rev-vdW-DF2 predicts that LaPdPb in P6<sub>3</sub>mc (remark: without LO-TO splitting) has a highest zone-center phonon of 143 cm-1.

r2SCAN predicts that Mg<sub>2</sub>Zr<sub>2</sub>Hg in I4/mmm (remark: without LO-TO splitting) has a highest zone-center phonon of 263 cm-1.

LDA gives WMo<sub>2</sub>Cr in F-43m (-1.5% (001) biaxial strain) (remark: without LO-TO splitting) a highest zone-center phonon of 276 cm-1.

GFN1-xTB (tight binding) predicts that fluorite-type CoSi<sub>2</sub> in Fm-3m (+4.5% shear, axes [110] and [001]) (remark: without LO-TO splitting) has a highest zone-center phonon of 344 cm-1.

HSE06 predicts that wolframite-type GaTaO4 in P2/c (-1.2% biaxial strain in the (001) plane) (remark: without LO-TO splitting) has a highest zone-center phonon of 867 cm-1.

PET-MAD-S 1.6 (machine-learned potential) predicts that Ba2Ag8ZnHg in P-6m2 (remark: without LO-TO splitting) has a highest zone-center phonon of 185 cm-1.

HSE06 predicts that LaAgSn in P6<sub>3</sub>mc (remark: without LO-TO splitting) has a highest zone-center phonon of 155 cm-1.

rVV10 gives SnCdSe<sub>2</sub> in P6<sub>3</sub>mc (remark: without LO-TO splitting) a highest zone-center phonon of 190 cm-1.

PET-MAD-S 1.6 (machine-learned potential) predicts that Rb<sub>2</sub>SiF<sub>2</sub>Cl<sub>4</sub> in C2/m (remark: without LO-TO splitting) has a highest zone-center phonon of 839 cm-1.

PBEsol predicts that Y3Au2Ga in P4/mmm (+1.5% uniaxial strain along [100]) (remark: without LO-TO splitting) has a highest zone-center phonon of 168 cm-1.

PBEsol gives ScAgS<sub>2</sub> in P-42<sub>1</sub>m (remark: without LO-TO splitting) a highest zone-center phonon of 311 cm-1.

HSE06 gives BaSiN<sub>2</sub> in I-42d ((110) biaxial strain, ε<sub>∥</sub> = +2.4%, ε<sub>⊥</sub> = 0) (remark: without LO-TO splitting) a highest zone-center phonon of 962 cm-1.

GAM predicts that GaAs in I4mm (remark: without LO-TO splitting) has a highest zone-center phonon of 214 cm-1. Measurements on GaAs (F-43m) find a highest zone-centre phonon of 269 cm⁻¹ (far-infrared ellipsometry).

PBEsol predicts that InGa3As3Sb in Pm (on the lattice of InGa3P3Sb) (remark: without LO-TO splitting) has a highest zone-center phonon of 277 cm-1.

r2SCAN predicts that Ba<sub>2</sub>BiTaO<sub>6</sub> in C2/m (+3% (100) biaxial strain) (remark: without LO-TO splitting) has a highest zone-center phonon of 747 cm-1.

GAM predicts that BeHg3TeS3 in R3m (remark: doubtful: this method may have relaxed the cell to another structure than the given one; without LO-TO splitting) has a highest zone-center phonon of 537 cm-1.

PBEsol gives Ag<sub>5</sub>Sn in P-62m ((0001) biaxial strain, ε<sub>∥</sub> = +2%, ε<sub>⊥</sub> = 0) (remark: without LO-TO splitting) a highest zone-center phonon of 153 cm-1.

optB88-vdW predicts that AgGaTe<sub>2</sub> in I-42d (remark: without LO-TO splitting) has a highest zone-center phonon of 190 cm-1.

PBEsol gives Al<sub>4</sub>P<sub>2</sub>AsSb in Pmm2 (under an applied pressure of 1.5 GPa) (remark: without LO-TO splitting) a highest zone-center phonon of 411 cm-1.

PBEsol gives TiAu<sub>4</sub> in I4/m (uniaxial strain ε = -1.5% along [100]) (remark: without LO-TO splitting) a highest zone-center phonon of 207 cm-1.

SevenNet-0 (machine-learned potential) predicts that Sr<sub>2</sub>AlO<sub>4</sub> in I4/mmm (remark: without LO-TO splitting) has a highest zone-center phonon of 574 cm-1.

PBEsol gives LaGaAsF in P4/nmm (remark: without LO-TO splitting) a highest zone-center phonon of 279 cm-1.

PBEsol predicts that GaAl4As4Sb in Imm2 (remark: without LO-TO splitting) has a highest zone-center phonon of 372 cm-1.

MACE-MPA-0 (machine-learned potential) gives Mg<sub>2</sub>CdZn<sub>3</sub>S<sub>6</sub> in P3m1 (remark: without LO-TO splitting) a highest zone-center phonon of 323 cm-1.